formula  space group  case  method  result  experimental value
HfTi₃Si₂C₆  P3m1  (0001) biaxial strain, ε∥ = +1.5%, ε⊥ = 0  LDA  E_strain 7.048 meV atom⁻¹; ⟨σ∥⟩ (tension positive) 6.158 GPa  -
Y₃Au₂Ga intermetallic  P4/mmm  -  r2SCAN  formation energy per atom -0.85 eV atom⁻¹  -
BaLaPd₂Ga₂ intermetallic  P3̄m1  -  optB88-vdW  formation energy per atom -0.76 eV atom⁻¹  -
MgCu₂SiS₂Se₂  Fmm2  -  optB88-vdW  orientationally averaged effective hole mass (harmonic average) 0.487 m0  -
cesium potassium lead oxide Cs₃KPb₄O₆  R3  -  DSH+SOC  theoretical bandgap 2.66 eV  -
PdIn₂ intermetallic  Fm3̄m  -  r2SCAN  lowest q = 0 optical phonon frequency ν_opt (minus sign if imaginary) 128.4 cm⁻¹  -
GeSi5  P3m1  -1.5% biaxial strain in the (0001) plane  SCAN+rVV10  E_strain 6.973 meV atom⁻¹; ⟨σ∥⟩ (tension positive) -3.667 GPa  -
NiAg2  I4/mmm  -  AM05  formation energy per atom 0.18 eV atom⁻¹  -
CuGeAsTe  R3m  on the lattice of CuSiAsTe  r2SCAN  density of electronic states g(E) within roughly 0.2 eV on either side of the Fermi level 0.249 states/eV per atom; mean carrier speed at the Fermi energy 4.613 10⁵ m/s  -
lithium sodium copper oxide LiNa₂CuO₂  I4/mmm  -  TASK  conduction-band effective mass 2.50 m0  -
Cu4TiTe4  I-42m  at 4 GPa  HSE06  theoretical bandgap 1.54 eV  -
Cu₂ZnSiS₄  Pmn2₁  -  r2SCAN  a-axis lattice constant 7.312 Å; unit-cell parameter b 6.410 Å; lattice constant c 6.115 Å; density 4.042 g/cc; average nearest-neighbor distance ⟨dNN⟩ 2.199 Å; minimum distance from Cu to its nearest neighbors 2.273 Å  a = 7.437, b = 6.4, c = 6.139 Å (single crystal, 296 K, single-crystal X-ray diffraction, on the paper's own axes), density 3.968 g/cm³ (wurtz-stannite, 300 K, X-ray)
Au3Sb  I4/mmm  -  vdW-DF-cx  density of electronic states g(E) within roughly 0.2 eV on either side of the Fermi level 0.409 states/eV per atom; mean carrier speed at the Fermi energy 7.323 10⁵ m/s  -
Zr₃HfCN₃  Amm2  -  HSE12s+SOC  theoretical bandgap 0.00 eV  -
TaPt intermetallic  P4/mmm  -  LDA  formation energy per atom -0.68 eV atom⁻¹  -
β-CoGa  -  -  r2SCAN+SOC  density of electronic states g(E) within roughly 0.2 eV on either side of the Fermi level 0.617 states/eV per atom  -